| Formula | Space group | Case | Method | Remark | Result | observed |
|---|---|---|---|---|---|---|
| ordered AlAs0.5Sb0.5 | P3m1, trigonal | - | DFT-LDA | - | hole mass (harmonic mean over directions) 0.231 m_e | - |
| As2Se3 | P-3m1, trigonal | - | DFT-LDA | doubtful: the gap is so narrow that the bands may be inverted | hole mass (harmonic mean over directions) 0.280 m_e | - |
| La5Lu3Si8O28 | P1, triclinic | - | r²SCAN | - | hole mass (harmonic mean over directions) 4.996 m_e; highest zone-centre vibration of the computed cell 1018 cm⁻¹; energy of mixing from Lu2Si2O7 and La2Si2O7 in the P43212 structure 20.33 meV/atom | - |
| Fr3HBrF | C2/m, monoclinic | - | GGA-PBEsol | doubtful | hole mass (harmonic mean over directions) 6.360 m_e | - |
| ZrS3 | P2_1/m, monoclinic | - | r²SCAN+D3(BJ) | - | hole mass (harmonic mean over directions) 0.709 m_e; shear modulus (Hill average) 26.70 GPa; Young's modulus (Hill average) 66.54 GPa; Poisson's ratio (Hill average) 0.246 | hole mass 0.49 m_e (along a, nano-ARPES) |
| Sr2ScBiO6 | P2_1/c, monoclinic | - | r²SCAN+D3(BJ)-ATM | doubtful | hole mass (harmonic mean over directions) 2.752 m_e | - |
| ZnCd5S5Se | P2 | - | GGA-PBEsol | - | hole mass (harmonic mean over directions) 0.297 m_e; shear modulus (Hill average) 19.06 GPa; Young's modulus (Hill average) 51.87 GPa; highest zone-centre vibration of the computed cell 295.9 cm⁻¹; energy of mixing from Zn6S5Se and Cd6S5Se in the C222 structure 4.752 meV/atom; Poisson's ratio (Hill average) 0.361 | - |
| Hf2Pt3S7Se3 | Cm, monoclinic | - | r²SCAN+rVV10 | - | hole mass (harmonic mean over directions) 0.338 m_e | - |
| NaAlI4 | I-4, tetragonal | - | DFT-LDA | - | hole mass (harmonic mean over directions) 2.193 m_e | - |
| rhombohedral BaTiO3 | - | - | DFT-LDA | doubtful | hole mass (harmonic mean over directions) 1.157 m_e | - |
| ordered AgZn2Al0.5Ga0.5Se4 | Amm2, orthorhombic | - | HSE | - | hole mass (harmonic mean over directions) 0.378 m_e; energy of mixing from AgZn2AlSe4 and AgZn2GaSe4 in the I-42m structure 0.066 meV/atom | - |
| ordered HfS1.5Se0.5 | Pm, monoclinic | isolated sheet, 4-layer | optB88-vdW | - | hole mass (harmonic mean over directions) 0.235 m_e | - |